Calculated properties

DFT-PBE predicts that monoclinic InVMnB2 in C2/m, monoclinic has a calculated bandgap energy of 0.00 eV.
DFT-r2SCAN gives a (110) slab of body-centered tetragonal zinc oxide (t_film = 13.7 Å) an average nearest-neighbor distance ⟨dNN⟩ of 1.910 Å, a film thickness (nucleus to nucleus) of 11.50 Å and a separation of the closest pair of atoms of 1.815 Å.
DFT-r2SCAN predicts that a (100) slab of tetragonal NiCoIrSi6 in I4mm, tetragonal (t_film = 5.8 Å) has a near-Fermi-level density of states (DOS, window half-width ≈ 0.2 eV) of 0.351 states/eV per atom.
WC predicts that orthorhombic ScInN2 in Pmmn, orthorhombic has an electron band mass of 0.70 mₑ.
r²SCAN+D4 gives a 2D form of orthorhombic Bi4O4Cl3Br in Amm2, orthorhombic (1-layer) an ionization potential of 7.69 eV.
DFT-PBEsol predicts that Au3Ag in R-3m has a lattice parameter along the a axis of 2.868 Å and a unit cell dimension c of 56.94 Å.
DFT-r2SCAN predicts that a lutetium atom occupying an yttrium lattice site in orthorhombic AuYGe in Cmc21, orthorhombic (1 out of 8) (remark: doubtful) has a near-Fermi-level density of states (DOS, window half-width ≈ 0.4 eV) of 0.151 states/eV per atom.
DFT-r2SCAN gives fluorite cadmium fluoride in Fm-3m, cubic an average volume per atom of 13.0 Å³/atom. As measured, it has a volume of 13.03 Å³/atom (diffraction).
DFT-r2SCAN gives a (111) slab of pyrite-type platinum diantimonide (t_film = 11.2 Å) (remark: doubtful: the cells may differ in a second way, such as a distortion that only some of them made, so their differences needn't come from the stated change) an electron work function of 4.58 eV.
PBE+D3(BJ) predicts that a 2D form of monoclinic AuLiI4 in P21/c, monoclinic (1-layer) has a directionally averaged hole effective mass (harmonic mean) of 0.751 mₑ.
HSE06@PBE predicts that hexagonal aluminum nitride in P-6m2, hexagonal has a calculated direct band gap of 3.162 eV. When AlN (F-43m) is measured, the smallest direct gap is 5.93 eV (film, spectroscopic ellipsometry).
SevenNet-l3i5 (machine-learned potential) predicts that rhombohedral PtCoSi4 in R-3m, rhombohedral has a shear modulus (VRH average) of 29.76 GPa, a Hill Young's modulus EH of 83.83 GPa, an elastic stiffness constant C11 of 192.5 GPa, an elastic stiffness constant C12 of 123.3 GPa, an elastic stiffness constant C13 of 134.7 GPa and an elastic stiffness constant C33 of 210.8 GPa.
DFT-PBEsol gives a nickel atom occupying an iron lattice site in full-Heusler FeCo2Si (1 out of 8) an energy of substitution of -0.13 eV.
HSEsol gives a 2D form of rhombohedral BiSbSeTe2 in R3m, rhombohedral (2 ML) (remark: doubtful) an electron affinity of 4.42 eV.
r²SCAN+rVV10 predicts that neutral interstitial hydrogen in Ruddlesden–Popper Ir2Sr3O7 in Ccce, orthorhombic (48-atom simulation cell, with respect to the elemental phases) (remark: doubtful: it includes the strain energy of another functional's geometry) has an E_f of 0.14 eV.
DFT-PBEsol predicts that an arsenic atom occupying a germanium lattice site in orthorhombic dicobalt germanide in Pnma, orthorhombic (with 25% arsenic) has a near-Fermi-level density of states (DOS, window half-width ≈ 0.4 eV) of 1.003 states/eV per atom, a spin polarization near the Fermi level of -17.40 %, a M_tot per cell of 3.029 μB and a largest atomic spin magnetic moment of 0.537 μB.
PBE+D3(BJ) gives a neutral O vacancy in L-SbOF in Pnma (24-atom cell) a calculated largest energy gap near the Fermi level of 1.543 eV and a calculated HOMO-LUMO gap of 1.543 eV.
DFT-PBEsol predicts that a (100) slab of orthorhombic MoWN2 in Pnnm, orthorhombic (t_film = 7.4 Å) has an electron work function of 4.46 eV.
PBE+D3(BJ) gives ScSbSe2Te in R3m (remark: doubtful: the gap is so narrow that the bands may be inverted) an electron band mass of 0.77 mₑ.
DFT (LDA) predicts that monoclinic BiSbSeSTe in P2/m, monoclinic has a ΔEf of -0.21 eV atom⁻¹.
DFT-r2SCAN predicts that a (001) slab of tetragonal Zr2Cu (t_film = 22.1 Å) has an average nearest-neighbor distance ⟨dNN⟩ of 2.837 Å, a film thickness (nucleus to nucleus) of 20.05 Å and a separation of the closest pair of atoms of 2.806 Å.
PBE+D3(BJ) predicts that NaBiS2 in R-3m has a calculated bandgap energy of 1.46 eV. When NaBiS2 (alloy, Fm-3m) is measured, the band gap is 1.4 eV (nanostructure, optical absorption).
DFT-PBEsol predicts that orthorhombic TiHf2SrBa2O9 in Cmmm, orthorhombic (remark: doubtful) has a directionally averaged hole effective mass (harmonic mean) of 1.428 mₑ.
DFT-PBEsol predicts that a neutral H interstitial in Zr2PdNiSn2 in R3m (24-atom cell, from the pure elements) has an E_f of 0.47 eV.
DFT-PBEsol predicts that a sheet of Hf4SeS3Te4 (remark: doubtful: it includes the strain energy of another functional's geometry) has a ΔEf of -1.13 eV atom⁻¹.
PBE+rVV10L gives Sn2Si6Ge3C5 in Imm2 a near-Fermi-level density of states (DOS, window half-width ≈ 0.4 eV) of 0.143 states/eV per atom.
DFT-PBEsol gives monoclinic SnGeSi4 in Cm, monoclinic a lattice parameter along the a axis of 13.22 Å, a b-axis lattice constant of 3.996 Å, a unit cell dimension c of 5.662 Å, a calculated density of 3.726 g/cm^3, an average nearest-neighbor distance ⟨dNN⟩ of 2.394 Å and a β angle of the conventional unit cell of 115.2 °.
DFT-PBEsol gives neutral selenium on the arsenic site in a sheet of arsenic triselenide (cell size N_atoms = 30) (remark: doubtful) an ionization potential of 4.94 eV.
DFT-PBEsol gives orthorhombic Al2Cl3F3 in Fmmm, orthorhombic an average volume per atom of 17.3 Å³/atom.
PBE+D3(BJ) predicts that the (11-20) surface of wurtzite InN in P63mc (5.4 Å film) has an electron affinity of 4.78 eV. Experiment gives InN (P63mc) an electron affinity of 5.8 eV.
DFT-r2SCAN predicts that HfTiN2 in P-3m1 (remark: doubtful: it includes the strain energy of another functional's geometry) has a ΔEf of -1.65 eV atom⁻¹.
DFT-PBE gives monoclinic Ag2BrI in C2/m, monoclinic a ΔEf of -0.33 eV atom⁻¹.